First-principles data

compound & space group & system & method & remark & result & lab value \\
\hline
CdZn6O7 (cadmium zinc oxide) & C2/m & substitutional N on the O site (site 1 of 4), 14.3% N-doped & LDA & - & calculated HOMO-LUMO energy gap ΔEHL 0.000 eV & - \\
LaSb2 & Cmce & (110) surface, 6.7 Å film & PBE & - & mean NN distance 3.071 Å; z_max − z_min of the slab's atomic positions 6.244 Å; shortest interatomic distance 2.877 Å & - \\
ordered GeS0.5Se0.5 & P2_1/m & 2D sheet, thickness 1 layer & HSE06@PBE & - & IP 4.90 eV & GeS0.5Se0.5 (alloy, Pnma): ionisation energy = 5.6 eV (XPS) \\
theta-Al2O3 & - & - & r2SCAN & doubtful: it includes the strain energy of another functional's geometry & ΔEf -3.25 eV/atom & Al2O3 (corundum, R-3c): formation enthalpy = -1675.7 kJ/mol (single crystal, 298.15 K, combustion calorimetry) \\
Hg2STe & P-4m2 & P substituting for S, under -0.5% of biaxial strain in the (001) plane, 1 in 8 & optB88-vdW & - & substitution energy 1.22 eV & - \\
NaCuSe (sodium copper selenide) & P4/nmm & neutral Na vacancy, 24-atom simulation cell, with respect to the elemental phases & PBEsol & - & formation energy 1.32 eV & - \\
CdCl2 (cadmium chloride) & R-3m & 2D sheet, number of layers: 4 & SevenNet-0+D3(BJ) (machine-learned potential) & - & cleaving energy 0.19 J m-2 & - \\
ordered Hf0.6Zr0.4N & R-3m & neutral H interstitial, simulation box of 30 atoms & optB88-vdW & - & mean density of states in a window of roughly ±0.4 eV centred on EF 0.297 states/eV per atom & - \\
4Hc-TaSe2 & - & 2D sheet, thickness 1 layer & PBE+D3(BJ) & - & mean density of states in a window of roughly ±0.2 eV centred on EF 0.806 states/eV per atom & - \\
fluorite-type ScH2 & Fm-3m & - & PBEsol & - & mean density of states in a window of roughly ±0.4 eV centred on EF 0.241 states/eV per atom & - \\
LaY2H6F3 & R-3m & - & SevenNet-l3i5 (machine-learned potential) & - & K0 96 GPa & - \\
Hf2Ta2S4Te3Se & - & 2D sheet & PBE & doubtful & mean density of states in a window of roughly ±0.4 eV centred on EF 0.415 states/eV per atom & - \\
Sb2S3 & C2/m & 2D sheet, thickness 1 layer & PBE+D3(BJ) & - & mean NN distance 2.502 Å; thickness t measured between outermost atomic centres 6.643 Å; a-axis length 3.788 Å; lattice constant b 13.98 Å & - \\
TaSiC2 & R3m & - & PBEsol & - & lowest optical phonon frequency at Γ (imaginary shown as negative) 136.3 cm⁻¹ & - \\
LuAuSn intermetallic & F-43m & (1 1 0) surface plane, t_film = 9.4 Å & r2SCAN & doubtful: it includes the strain energy of another functional's geometry & E_surf 1.37 J m-2 & - \\
NaLiGaH2 & I4mm & Zn substituting for Ga, 1 in 5 & PBE+D4 & - & mean density of states in a window of roughly ±0.4 eV centred on EF 0.114 states/eV per atom & - \\
LiC12 (lithium carbide) & P6/mmm & - & LDA & - & ΔEf -0.03 eV/atom & - \\
SiO2 & R32 & substitutional C on the Si site, 1 out of 9 & PET-OMat-S (machine-learned potential) & - & substitution energy 6.12 eV & - \\
L12 AlNi3 & - & - & MACE-MPA-0 (machine-learned potential) & - & G_VRH 75.22 GPa; E_VRH 195.2 GPa; mixing energy relative to Ni and Al in the Fm-3m structure -426.2 meV per atom; polycrystalline Poisson's ratio ν (Hill average) 0.297; longitudinal sound speed in the polycrystalline material 5.910 km/s; transverse elastic wave velocity in the polycrystal 3.174 km/s & shear modulus = 77.3 GPa (L1_2), Young's modulus = 203.1 GPa (polycrystal, 298 K), Poisson's ratio = 0.3 (L1_2) \\
B27 TiSi & - & (0 1 0) surface plane, t_film = 7.2 Å & PBE & doubtful: it includes the strain energy of another functional's geometry & E_surf 1.92 J m-2 & - \\
SnSi2 (tin silicide) & I4_1/amd & - & LDA & - & mean density of states in a window of roughly ±0.2 eV centred on EF 0.329 states/eV per atom & - \\
Hf2GaSi (hafnium gallium silicide) & Pmn2_1 & - & PET-OMat-S (machine-learned potential) & - & ΔEf -0.68 eV/atom & - \\
In5N2P3 & Imm2 & (1 0 0) surface plane, t_film = 7.8 Å & PBEsol & - & calculated smallest valence-to-conduction band gap at the same k-point 0.962 eV & - \\
As2Se3 & P2_1/c & 2D sheet, thickness 1 layer & PBE+D3(BJ) & - & hole effective mass (harmonic mean over directions) 0.436 mₑ & - \\